Calculated properties

Formula & Symmetry & Case & Method & Remark & Result & expt. \\
\hline
MoCr$_{4}$Mg & F-43m, cubic & - & r2SCAN meta-GGA & - & density 6.938 g/cm³; mean distance to the nearest neighbour 2.532 Å; lattice constant a 6.799 Å; mean distance from the Mg site to its 16 nearest neighbours 2.849 Å & - \\
Cu$_{2}$HgGeSTe$_{3}$ & Cm, monoclinic & - & MACE-MPA-0 (machine-learned potential) & without LO-TO splitting & highest zone-center phonon frequency 271 cm-1 & - \\
FeSn$_{2}$C$_{6}$P$_{6}$ & P-31m, trigonal & - & rVV10 & - & mean electron effective mass 0.46 m_e & - \\
PbSnS$_{2}$ & Amm2, orthorhombic & (001)-plane biaxial strain: +1% & HISS & doubtful & hole mass (harmonic mean over directions) 0.220 m_e & - \\
Ga$_{6}$AlPSb$_{6}$ & Imm2, orthorhombic & - & HISS & - & volume 27.0 Å³/atom & - \\
Sn4Se3SC4N4F4 & Pm & -0.75% biaxial strain in the (001) plane & GW (G₀W₀@PBEsol) & - & computed smallest direct gap 4.181 eV & - \\
CdHgSeTe & R3m & - & DFT (PBEsol) & - & formation energy -0.29 eV/atom & - \\
VCo$_{6}$Ge & P4/mmm, tetragonal & biaxially strained by -1.5% in the (001) plane, cell otherwise fixed & PBEsol+DMFT & - & largest lasting moment of a d shell in the paramagnet 0.726 μB; largest instantaneous moment of a d shell 1.836 μB; mass enhancement of the quasiparticles 1.697 & - \\
CdZrO$_{3}$ (cadmium zirconate) & Pnma, orthorhombic & - & HSE06 hybrid DFT & - & computed smallest direct gap 4.110 eV & - \\
ordered Al$_{0.5}$Ga$_{0.5}$N & P3m1, trigonal & uniaxial strain ε = -2.4% along [0001] & MACE-MPA-0+D3(BJ) (machine-learned potential) & - & energy relative to the unstrained cell 6.228 meV/atom; uniaxial stress, positive in tension -7.074 GPa & - \\
Ga$_{2}$Si$_{2}$Se$_{7}$ & C2/m, monoclinic & - & r2SCAN meta-GGA & doubtful: the gap is so narrow that the bands may be inverted & mean electron effective mass 0.50 m_e & - \\
Ta2O5 & C2/m & - & r²SCAN+D3(BJ) & - & shear modulus (Hill average) 61.67 GPa; Young's modulus (Hill average) 169.5 GPa; Poisson's ratio (Hill average) 0.375; longitudinal speed of sound in a polycrystal 6.367 km/s; transverse speed of sound in a polycrystal 2.850 km/s; elastic Debye temperature 399.0 K & Ta2O5 (phase not stated): shear modulus = 58 GPa (effective C44 of textured sputtered film, surface acoustic waves), Young's modulus = 119 GPa (film, e-beam deposited on Co-Cr substrate), Poisson's ratio = 0.23 (deposited film), longitudinal speed of sound = 4.8 km/s (textured sputtered film, surface acoustic waves), transverse speed of sound = 2.6 km/s (textured polycrystalline sputtered film) \\
RuFeCo$_{4}$ & Pmmm, orthorhombic & - & DFT (PBEsol) & - & net magnetic moment 1.21 μB/atom & - \\
V$_{3}$PdCu & I4mm, tetragonal & - & PET-OMat-S (machine-learned potential) & - & formation energy -0.11 eV/atom & - \\
2H beta-gallium(II) selenide & - & - & HSE06+D3 & - & volume 25.0 Å³/atom & volume = 24.24 Å³/atom (diffraction) \\
ordered LiGaSe$_{1.5}$S$_{0.5}$ & Fmm2, orthorhombic & - & r2SCAN meta-GGA & - & mean electron effective mass 0.38 m_e & - \\
Pb$_{2}$ZnReO$_{6}$ & I4/m, tetragonal & - & WC & - & net magnetic moment 0.04 μB/atom & - \\
ordered Zr$_{0.5}$Ti$_{2.5}$GaO & Amm2, orthorhombic & - & HSE06 hybrid DFT & - & density of states within about 0.2 eV of the Fermi level 0.439 states/eV per atom & - \\
Pd$_{6}$AuCu$_{2}$Sn$_{3}$ & Pmmm, orthorhombic & - & DFT (PBEsol) & without LO-TO splitting & highest zone-center phonon frequency 203 cm-1 & - \\
Co$_{4}$CuAg & P4/mmm, tetragonal & - & PBEsol+DMFT & - & largest lasting moment of a d shell in the paramagnet 1.153 μB; largest instantaneous moment of a d shell 1.720 μB; mass enhancement of the quasiparticles 3.242 & - \\
ordered In$_{0.25}$Ga$_{0.5}$Al$_{0.25}$Sb & I-4, tetragonal & - & HSE06 hybrid DFT & - & elastic Debye temperature 258.5 K & - \\
ordered Zr$_{0.5}$Ti$_{0.5}$PdSi & R3m, rhombohedral & (11-20)-plane biaxial strain: +0.8% & AM05 & - & hole mass (harmonic mean over directions) 0.754 m_e & - \\
ScFeC$_{2}$ & Amm2, orthorhombic & biaxially strained by +1.6% in the (001) plane, cell otherwise fixed & DFT-LDA & - & density of states within about 0.2 eV of the Fermi level 0.609 states/eV per atom; mean Fermi velocity 2.229 10⁵ m/s; spin polarisation near the Fermi level -23.60 %; largest spin moment on one atom 0.656 μB; magnetocrystalline anisotropy (positive for an easy axis) 0.001 meV/atom; magnetocrystalline anisotropy per volume (positive for an easy axis) 0.021 MJ/m³ & - \\
MnCo$_{2}$Pb & Fm-3m, cubic & uniaxial strain ε = -0.75% along [001] & PBEsol+SOC & - & density of states within about 0.2 eV of the Fermi level 0.364 states/eV per atom; largest spin moment on one atom 3.223 μB; largest orbital moment on one atom, in size 0.043 μB & - \\
SiI$_{4}$ (tetraiodosilane) & I-43m, cubic & - & rev-vdW-DF2 & - & computed band gap 1.81 eV & - \\
SiO$_{2}$ (silicon dioxide) & P6$_{3}$22, hexagonal & uniaxial strain ε = -1.6% along [0001] & TASK & doubtful & hole mass (harmonic mean over directions) 1.627 m_e & - \\
Y$_{2}$AgCd & P4/mmm, tetragonal & (001)-plane biaxial strain: +3.6% & HSE06 hybrid DFT & - & computed band gap 0.00 eV & - \\
BaCoNi$_{3}$O$_{8}$ & R-3m, rhombohedral & - & DFT (PBEsol) & - & density 4.947 g/cm³; mean distance to the nearest neighbour 1.934 Å; lattice constant a 5.620 Å; lattice constant c 18.42 Å; mean distance from the Ba site to its 6 nearest neighbours 2.667 Å & - \\
Rb2CdGeSe4 & I-4 & I-4 order with 33% unlike pairs & HSE06 hybrid DFT & - & density 4.038 g/cm³; mean distance to the nearest neighbour 2.652 Å; lattice constant a 7.468 Å; lattice constant c 29.73 Å & - \\
Mg$_{2}$AuInS$_{4}$ & I-42m, tetragonal & - & DFT (PBEsol) & - & formation energy -0.85 eV/atom & - \\
ZnTe (zinc telluride) & - & +3.6% [110]/[001] shear strain & r²SCAN+SOC & - & computed smallest direct gap 1.355 eV & unstrained ZnTe (cubic, F-43m): band gap = 2.26 eV (300 K) \\
GaBN$_{2}$ & P-6m2, hexagonal & - & DSH & - & computed band gap 3.89 eV & - \\